First-principles data

Crystal; Symmetry; Case; lab value; Theory; Remark; Result
tetragonal Pt2Si; -; -; Pt2Si (I4/mmm): resistivity 35.2 μΩ cm (film, 295 K, four-point probe); PBEsol; -; "300 K lattice-scattering resistivity in the basal plane 4.701 uOhm cm; phonon-induced electrical resistivity in the c direction at 300 K 3.506 uOhm cm; electron-phonon interaction constant lambda 0.264; electron MFP at 300 K 35.94 nm"
In3P2N; I-4m2; -; -; PBEsol; -; formation energy per atom -0.03 eV/atom
ordered Sn0.5Si0.5O2; Cmmm, no. 65; -; -; PBEsol on HSE06 bands with spin–orbit coupling; -; isotropically averaged electron mobility μe at 300 K 311.4 cm²/Vs
wurtzite AlN; -; -2.25% biaxial strain in the (0001) plane; -; PBEsol; -; "orientationally averaged effective hole mass (harmonic average) 0.856 m_0; strain energy 16.04 meV atom⁻¹; mean biaxial stress (tension positive) -11.19 GPa"
CuAu-ordered GaAs0.5P0.5; -; -; GaAs0.5P0.5 (alloy, F-43m): band gap 2.0 eV (300 K); r2SCAN+D3(BJ); -; calculated electronic band gap 1.59 eV
ordered In0.5Ga0.5P; P3m1, no. 156; +3.6% uniaxial strain along [0001], other dimensions held; -; PBEsol; -; "strain energy 13.32 meV atom⁻¹; uniaxial stress σ (positive in tension) 5.285 GPa"
AlO4P; I-4, no. 82; at 4 GPa; AlO4P (P3221) at ambient pressure: volume 12.88 Å³/atom (298 K, diffraction); LDA; doubtful: it relaxed to a cell whose proportions differ from the given one's by over 8%; volume 11.3 Å³/atom
AlB2-type B2Zr; P6/mmm, no. 191; -; -; r2SCAN; -; bulk resistivity × MFP, c direction 24.53 10⁻¹⁶ Ω m²